Compound & Space group & Theory & Result & observed \\
\hline
PdLi$_3$Ge & P6$_3$mc, no. 186 & r2SCAN+rVV10 & calculated density 4.52 g cm⁻³; cohesive energy 3.12 eV/atom; Fermi-level density of states 0.19 per eV per atom & - \\
B$_2$O$_3$ & C2/c, no. 15 & r2SCAN+rVV10 & volume per atom 9.5 Å^3/atom & B2O3 (P3121): volume = 9.05 Å³/atom (diffraction) \\
chalcopyrite ZnSiAs$_2$ & I$\bar{4}$2d, no. 122 & HSE06 & enthalpy of formation -0.27 eV/atom & formation enthalpy = -92.9 kJ/mol \\
CuCs$_2$F$_4$ & Cmce, no. 64 & r2SCAN+rVV10 & volume per atom 18.8 Å^3/atom & - \\